crystal; symmetry; system; method; remark; result; observed
LaScF6; P2/m; -; PBE0; -; computed energy gap 8.00 eV; -
strontium stannate (SrSnO3); P4/mbm; -; PET-MAD-S 1.6 (machine-learned potential); -; relative total energy (Pm-3m phase taken as zero) -20.75 meV per atom; -
fluorite-type barium chloride; -; -; DFT (r2SCAN); -; computed lowest direct bandgap 6.030 eV; -
Pb2HfRuO6; Fm-3m; -; DFT-PBEsol; -; net magnetization 0.20 μB per atom; -
ZrTiSi2; Pmm2; -; DFT-PBEsol; -; computed energy gap 0.00 eV; -
WC-type niobium nitride; P-6m2; at 12 GPa; DFT (r2SCAN); -; dilatation ΔV/V -3.337 %; -
WMoTe4; -; sheet; rev-vdW-DF2; -; D(E) averaged from about 0.2 eV below to about 0.2 eV above E_F 0.160 states/eV per atom; -
InGa3O6; R3; -; DFT-PBEsol; -; "crystal density 6.708 g/cm^3; average nearest-neighbor distance 1.956 Å; lattice parameter a 5.131 Å; lattice constant c 13.68 Å; ⟨d⟩ from the Ga site to its 6 NNs 2.015 Å"; -
PrBi2O4I; P4/mmm; -; DFT-PBEsol; -; net magnetization 0.23 μB per atom; -
cesium scandium molybdate (CsScMo2O8); P-3m1; -; CHGNet 0.3.0 (machine-learned potential); -; "G_Hill 11.07 GPa; isotropic Young's modulus in the Voigt–Reuss–Hill (VRH) scheme 27.35 GPa; stiffness matrix element C11 56.23 GPa; stiffness matrix element C12 18.14 GPa; stiffness matrix element C13 7.14 GPa; stiffness matrix element C33 14.63 GPa"; -
MgZn2O3; P3m1; -; hybrid DFT (HSE06); -; computed energy gap 3.04 eV; MgZn2O3 (alloy, P63mc): band gap 3.99 eV (film, optical transmission)
MnFeNi2; P4/mmm; -3% (001) biaxial strain, out-of-plane dimension fixed; DFT-PBEsol; -; "average nearest-neighbor distance 2.402 Å; distance from manganese to the closest atom in its first coordination shell 2.402 Å; largest Mn–ligand distance in the first coordination shell 2.452 Å"; -
Co2Pd; P-3m1; (0001)-plane biaxial strain: +0.75%; DFT (LDA); -; ε_⊥ (normal to the (0001) plane) -0.495 %; -
Mg2MnB6; C2/m; -; DFT-PBEsol; doubtful: it includes the strain energy of another functional's geometry; formation energy -0.10 eV atom⁻¹; -
ScIn2GaO6; R3; (10-10)-plane biaxial strain: -3%; DFT-PBEsol; -; "lattice constant c 13.75 Å; crystal density 6.451 g/cm^3; average nearest-neighbor distance 2.012 Å; distance from gallium to the closest atom in its first coordination shell 1.924 Å; largest Ga–ligand distance in the first coordination shell 2.110 Å; ε_⊥ (normal to the (10-10) plane) 2.995 %"; -
HfSn3S7Se; P3m1; at 4.5 GPa; DFT (LDA); -; computed energy gap 0.34 eV; -